Simulation summary

* Mn-Fe compound MnFe7 (Im-3m): r2SCAN enthalpy of formation 0.06 eV atom⁻¹
* Ir2ZnB (iridium zinc boride) (P63/mmc): r2SCAN enthalpy of formation -0.29 eV atom⁻¹
* Mg-Co-Al compound MgCoAl3 (Pnma): r2SCAN enthalpy of formation -0.18 eV atom⁻¹
* Hf-Au-In compound HfAuIn (F-43m): r2SCAN enthalpy of formation -0.51 eV atom⁻¹
* LaCuSnSeS2 (Cmcm): r2SCAN enthalpy of formation -1.16 eV atom⁻¹
* Rb2CdVCl6 (Fm-3m): r²SCAN+U+rVV10 enthalpy of formation -1.81 eV atom⁻¹
* Cs3AgCo2Br8 (cesium silver cobalt bromide) (P-3m1): r²SCAN+U+rVV10 enthalpy of formation -1.25 eV atom⁻¹
* MnPaSbO6 (P-31c): r²SCAN+U enthalpy of formation -2.50 eV atom⁻¹
* C18H30Br2N6O8 (P-1): r²SCAN+rVV10 enthalpy of formation -0.39 eV atom⁻¹
* Na2S5 (Pnma): r2SCAN enthalpy of formation -0.61 eV atom⁻¹; vs experiment: formation enthalpy -410 kJ/mol (powder, 298.15 K, experimental value quoted from the National Bureau of Standards tables)
* CaAuAl6 (P4/mmm): r2SCAN enthalpy of formation -0.32 eV atom⁻¹
* CH3N5 (P212121): r²SCAN+rVV10 enthalpy of formation 0.02 eV atom⁻¹
* K2TlSbI6 (R3): r²SCAN+rVV10 enthalpy of formation -0.94 eV atom⁻¹
* CsCuFe2Br8 (cesium copper iron bromide) (C2/m): r²SCAN+U+rVV10 enthalpy of formation -0.83 eV atom⁻¹
* CsNaTl2Br8 (I-4): r²SCAN+rVV10 enthalpy of formation -1.01 eV atom⁻¹
* Na3Ca2TaSe6 (sodium calcium tantalum selenide) (C2/m): r²SCAN+rVV10 enthalpy of formation -1.54 eV atom⁻¹
* Ba3Ga2(HPO3)6 (R-3): r2SCAN enthalpy of formation -2.19 eV atom⁻¹
* TaIrB3 (Cmcm): r2SCAN enthalpy of formation -0.48 eV atom⁻¹
* Sr-Mg-Sn compound SrMg6Sn2 (P4/mmm): r2SCAN enthalpy of formation -0.26 eV atom⁻¹
* BiRuF6 (bismuth ruthenium fluoride) (R-3): r2SCAN enthalpy of formation -2.16 eV atom⁻¹
* La2SbS (R-3m): r²SCAN+rVV10 enthalpy of formation -1.95 eV atom⁻¹
* Pd4Se (palladium selenide) (P-421c): r2SCAN enthalpy of formation -0.17 eV atom⁻¹
* Mg-Pd-Al compound MgPd5Al (P4/mmm): r2SCAN enthalpy of formation -0.54 eV atom⁻¹
* Y4Mo2Si3C3 (C2/c): r2SCAN enthalpy of formation -0.56 eV atom⁻¹